DFT results

According to SevenNet-l3i5 (machine-learned potential), cubic CeB6 (space group Pm-3m) (uniaxially strained by -0.5% along [111]) has a volume per atom of 9.9 Å^3/atom. When unstrained CeB6 (Pm-3m) is measured, the volume is 10.11 Å³/atom (100 K, diffraction).